Calculated properties

At the r2SCAN level, Cu<sub>8</sub>PbSn [Cmcm, #63] shows a volume of 15 Å³/atom.
According to r2SCAN+U, Na<sub>5</sub>Fe<sub>3</sub>O<sub>8</sub> [P1, #1] has a volume of 12 Å³/atom.
According to PBE, BaLaScO<sub>4</sub> [Aem2, #39] has a volume of 16 Å³/atom.
At the r2SCAN level, NpCoC<sub>2</sub> [Amm2, #38] shows a volume of 12 Å³/atom.
At the HSEsol level, RbLaHf<sub>2</sub>O<sub>6</sub> [Amm2, #38] shows a volume of 14 Å³/atom.
According to r2SCAN+rVV10, PbSe [I4/m] has a volume of 33 Å³/atom. In experiments on PbSe (Fm-3m), the volume is 28.71 Å³/atom (diffraction).
According to PBE0, Cs<sub>2</sub>LiGaF<sub>6</sub> [P-3m1, #164] has a volume of 18 Å³/atom. In experiments on Cs2LiGaF6 (P-3m1), the volume is 17.20 Å³/atom (diffraction).
At the r2SCANh level, RbCrCl<sub>3</sub> [Cmcm, #63] shows a volume of 27 Å³/atom.
According to r2SCAN, sodium aluminum tetrafluoride [P4/mbm, #127] has a volume of 12 Å³/atom. In experiments on NaAlF4 (Cmcm), the volume is 11.84 Å³/atom (diffraction).
At the PBE level, IrAl<sub>3</sub> [P6<sub>3</sub>/mmc, #194] shows a volume of 16 Å³/atom.
At the HSE06 level, Li4CuNCl2 [Immm] shows a volume of 16 Å³/atom.
According to r2SCAN, V<sub>3</sub>Pd<sub>2</sub>H<sub>3</sub> [I4/mmm, #139] has a volume of 9 Å³/atom.